| Formula | Symmetry | System | Functional | Remark | Result | expt. |
|---|---|---|---|---|---|---|
| Zr$_{6}$AlSiC$_{4}$ | P$\bar{6}$m2 | - | optB88-vdW | - | volume 15.6 Å³ per atom | - |
| WNb2Mo3Co7 | R3m | - | r²SCAN | - | calculated band gap 0.00 eV | - |
| Cu$_{3}$SiTe | Pmmm | - | GGA-PBE | - | formation energy 0.30 eV per atom | - |
| hexagonal GaTe | P63/mmc | - | r²SCAN+D4 | - | calculated smallest direct gap 1.187 eV | GaTe (P63/mmc): smallest direct gap = 1.45 eV (film, optical transmission) |
| Sn$_{3}$C$_{2}$Ge | Pm | - | GGA-PBE | - | density of states within about 0.4 eV of the Fermi level 0.104 states/eV per atom | - |
| HfMoCo$_{2}$Si$_{2}$ | Pmn2$_{1}$ | on the lattice of TiMoCo2Si2 | GGA-PBE | - | mean distance to the nearest neighbour 2.358 Å; mean distance from the Hf site to its 11 nearest neighbours 2.711 Å | - |
| BN | P-6m2 | +1.5% biaxial strain in the (0001) plane | rev-vdW-DF2 | without LO-TO splitting | highest zone-center phonon 1264 cm⁻¹ | unstrained BN (hexagonal, AA' stacking, P63/mmc): highest zone-centre phonon = 1366 cm⁻¹ (Raman spectroscopy) |
| CoNiAl$_{2}$ | P4/mmm | at 4.5 GPa | GGA-PBE | - | volume 11.6 Å³ per atom | - |
| NaCrSe$_{2}$ | C2/m | at 3 GPa | mBJ | not the ground state; doubtful | electron effective mass 0.93 electron masses | - |
| KRbCr$_{2}$O$_{3}$ | R$\bar{3}$m | at 3 GPa | PBEsol+U | - | magnetic moment 1.09 μB per atom | - |
| W$_{3}$MoSe$_{5}$Te$_{3}$ | Pm | +3.6% shear strain between [010] and [001] | GGA-PBE | doubtful | hole mass (harmonic mean over directions) 1.050 m_e | - |
| NaLiNbO$_{2}$ | P3m1 | - | MACE-MPA-0 (machine-learned potential) | - | formation energy -1.75 eV per atom | - |
| InGa$_{3}$SeS$_{3}$ | P3m1 | -3% uniaxial strain along [0001] | PBE+D3(BJ) | - | lowest optical phonon at the zone centre (negative if imaginary) 26.74 cm⁻¹ | - |
| MoZrTaS$_{6}$ | - | nanosheet, on the lattice of MoZrTaSe6 | WC | - | density of states within about 0.2 eV of the Fermi level 0.537 states/eV per atom; largest spin moment on one atom 1.468 μB | - |
| In$_{2}$GaAlS$_{5}$O | Cm | -2.4% uniaxial strain along [010] | GGA-PBEsol | - | electron effective mass 0.19 electron masses | - |
| Ni$_{2}$InSb | Pmn2$_{1}$ | - | GGA-PBEsol | - | volume 16.0 Å³ per atom | - |
| Ti4CN3 | Cmmm | +1% biaxial strain in the (100) plane, other dimensions held | AM05 | - | density of states within about 0.2 eV of the Fermi level 0.362 states/eV per atom; energy relative to the unstrained cell 4.301 meV/atom; mean in-plane stress, positive in tension 6.736 GPa | - |
| NaLaZr2O6 | P4/mmm | at 8 GPa | r²SCAN | - | calculated band gap 3.83 eV | - |
| vacancy-ordered double perovskite Rb$_{2}$TiCl$_{6}$ | Fm$\bar{3}$m | - | r²SCAN0 | - | calculated smallest direct gap 4.483 eV | - |
| magnesite (MgCO$_{3}$) | - | - | optB88-vdW | - | volume 9.5 Å³ per atom | volume = 9.30 Å³/atom (diffraction) |
| VHfS$_{4}$ | C2/m | - | GGA-PBE | - | magnetic moment 0.17 μB per atom | - |
| Ta$_{2}$NS | Amm2 | +2.4% uniaxial strain along [010], other dimensions held | GGA-PBE | - | density of states within about 0.4 eV of the Fermi level 0.444 states/eV per atom | - |
| β-Si3N4 | P63/m | -2% uniaxial strain along [1-100] | GFN1-xTB (tight binding) | - | calculated smallest direct gap 5.291 eV | unstrained Si3N4 (Fd-3m): band gap = 5.05 eV |
| EuCd | R$\bar{3}$m | on the lattice of CaCd | GGA-PBEsol | doubtful | density of states within about 0.2 eV of the Fermi level 1.800 states/eV per atom; spin polarisation near the Fermi level 53.24 % | - |
| MgZn$_{3}$O$_{4}$ | Cm | -1.5% biaxial strain in the (100) plane | GGA-PBE | - | volume 12.1 Å³ per atom | - |
| LaAgBiSb | P4/nmm | - | MACE-MPA-0 (machine-learned potential) | - | bulk modulus 60 GPa | - |
| Zn3Se2Te | P-3m1 | - | r²SCAN | - | density 6.555 g/cm³; mean distance to the nearest neighbour 2.694 Å; lattice constant a 3.833 Å; lattice constant c 9.591 Å; mean distance from the Zn site to its 6 nearest neighbours 2.732 Å | - |
| CuAsF4 | R-3m | on the lattice of CuSbF4 | GGA-PBE | doubtful | hole mass (harmonic mean over directions) 7.287 m_e | - |
| ZnGe2O5 | P-1 | - | GGA-PBEsol | - | volume 10.5 Å³ per atom | - |
| LaTaTe | P4/nmm | - | GGA-PBE | - | volume 29.6 Å³ per atom | - |
| Pb$_{3}$SnS$_{4}$ | Cmmm | - | GGA-PBEsol | - | shear modulus (Hill average) 32.46 GPa; Young's modulus (Hill average) 82.52 GPa; Poisson's ratio (Hill average) 0.271; longitudinal speed of sound in a polycrystal 3.800 km/s; transverse speed of sound in a polycrystal 2.129 km/s; elastic Debye temperature 240.7 K | - |
| SrCo$_{2}$ | Fd$\bar{3}$m | - | DFT-LDA | - | bulk modulus 89 GPa | - |